| Compound | Symmetry | Case | Theory | Remark | Result | experiment |
|---|---|---|---|---|---|---|
| TaNi6Al | P4/mmm | - | MACE-MPA-0 (machine-learned potential) | - | c44 140.1 GPa; Voigt-Reuss-Hill Poisson ratio ν_VRH 0.283; isotropic aggregate VP 5.828 km s⁻¹; polycrystalline transverse sound velocity 3.208 km s⁻¹; elastic Debye temperature θD 467.4 K | - |
| W2Ru2CN | Imm2 | fixed Ti2Ru2CN cell | DFT-PBEsol | - | DOS near EF (about ±0.2 eV) 0.614 states/eV per atom; isotropically averaged Drude plasma energy 3.671 eV; ρ0λ averaged over transport directions 13.73 10⁻¹⁶ Ω m² | - |
| PdAuIn2 | P4/mmm | at 5 gigapascals | r²SCAN+rVV10 | - | DOS near EF (about ±0.2 eV) 0.246 states/eV per atom; mean carrier speed at the Fermi energy 11.30 10⁵ m/s | - |
| YAu4 | I4/mmm | - | DFT-r2SCAN | - | DOS near EF (about ±0.2 eV) 0.354 states/eV per atom | - |
| Mg2Pb2SnS5 | R3m | - | vdW-DF-C09 | - | atomic volume 22.6 Å3/atom | - |
| Ba2TaSnO6 | P4/mmm | at 12 gigapascals | DFT-HSE06 | - | DOS near EF (about ±0.2 eV) 0.218 states/eV per atom | - |
| LaHfNi2Ge2 | P-3m1 | - | LAK | - | DOS near EF (about ±0.2 eV) 0.519 states/eV per atom | - |
| IrAgCu2Al4 | P3m1 | - | optB88-vdW | doubtful: it includes the strain energy of another functional's geometry | E_f -0.35 eV per atom | - |
| BaLa2Se3 | P-3m1 | - | r²SCAN+SOC | - | atomic volume 30.7 Å3/atom | - |
| 10H-SiC | P3m1 | uniaxial strain ε = -1% along [0001] | DFT (LDA) | - | calculated VBM–CBM gap 1.92 eV | unstrained SiC (6H, P63mc): band gap 2.86 eV (298 K, indirect) |
| PbP2O6 | C2/m | - | DFT-PBEsol | doubtful | electron band mass 0.56 m₀ | - |
| LiAgZnBr4 | I-4 | - | DFT-PBEsol | - | c44 7.66 GPa; highest zone-center phonon frequency of the computed cell 297.9 cm^-1; mixing enthalpy with respect to I-4 Ag2ZnBr4 and I-4 Li2ZnBr4 0.485 meV/atom; Voigt-Reuss-Hill Poisson ratio ν_VRH 0.329; isotropic aggregate VP 2.307 km s⁻¹; polycrystalline transverse sound velocity 1.164 km s⁻¹ | - |
| anti-CdI2-type Ti2O | P-3m1 | uniaxial strain ε = -1% along [1-100] | SevenNet-l3i5 (machine-learned potential) | without LO-TO splitting | highest optical phonon frequency at Γ 390 cm^-1 | - |
| Sr2ZnO2ClBr | I4mm | - | DFT-PBEsol | - | incompressibility 51 GPa | - |
| Cs3RbAu2P2 | Pm | - | rev-vdW-DF2 | - | hole effective mass (harmonic mean over directions) 0.999 m₀ | - |
| Cs2RbMg3H9 | R-3m | -3% uniaxial strain along [11-20] | DFT-HSE06 | - | calculated VBM–CBM gap 3.85 eV | - |
| HfZrInAl | P4mm | - | DFT-r2SCAN | - | DOS near EF (about ±0.2 eV) 0.665 states/eV per atom; mean carrier speed at the Fermi energy 4.222 10⁵ m/s; isotropically averaged Drude plasma energy 4.679 eV; Drude plasma frequency for light polarized in the basal plane 5.386 eV; c-axis Drude plasma frequency 2.771 eV; ρ0λ averaged over transport directions 12.07 10⁻¹⁶ Ω m² | - |
| ilmenite-type ZnTiO3 | - | - | DFT-PBEsol | without LO-TO splitting | highest optical phonon frequency at Γ 688 cm^-1 | - |
| GaAl2NP2 | Cm | - | DFT-PBEsol | - | wavenumber of the lowest-lying optical phonon at the Brillouin zone centre (negative if imaginary) 117.9 cm^-1 | - |
| hexagonal TiB2 | - | - | rVV10 | - | DOS near EF (about ±0.4 eV) 0.142 states/eV per atom | - |
| BaSbAs | P3m1 | - | AM05 | doubtful | mean carrier speed at the Fermi energy 6.259 10⁵ m/s | - |
| LiLaTe2 | R-3m | - | DFT-HSE06 | - | calculated VBM–CBM gap 1.69 eV | - |
| FrRb2Ag3As2 | R-3m | fixed FrRb2Ag3Sb2 cell | DFT-r2SCAN | without LO-TO splitting | highest optical phonon frequency at Γ 211 cm^-1 | - |
| Ag3Au3H4F2 | Cm | - | DFT-r2SCAN | - | atomic volume 13.8 Å3/atom | - |
| wurtzite CdO | P63mc | (10-10)-plane biaxial strain: +4.5% | DFT-r2SCAN | - | atomic volume 16.5 Å3/atom | unstrained CdO (Fm-3m): volume 12.95 Å³/atom (diffraction) |
| Mg2V2Zr | I4/mmm | - | DFT-r2SCAN | not the ground state; doubtful; without LO-TO splitting | highest optical phonon frequency at Γ 259 cm^-1 | - |
| Hf3ON | R3m | fixed Hf3CN cell | OFR2 | - | DOS near EF (about ±0.2 eV) 0.379 states/eV per atom | - |
| Si3GeSn2 | Imm2 | - | mTASK | - | calculated VBM–CBM gap 0.67 eV | - |
| CrMo2Si | Ama2 | - | DFT-PBEsol | - | E_f -0.33 eV per atom | - |
| ordered Cs2S0.5Se0.5 | R-3m | - | DFT-PBEsol | - | electron band mass 0.33 m₀ | - |
| ScInAl2O6 | P-3m1 | - | MACE-MPA-0 (machine-learned potential) | - | wavenumber of the lowest-lying optical phonon at the Brillouin zone centre (negative if imaginary) 109.9 cm^-1 | - |
| ThCr2Si2-type LaCo2P2 | I4/mmm | - | DFT-r2SCAN | - | atomic volume 15.9 Å3/atom | - |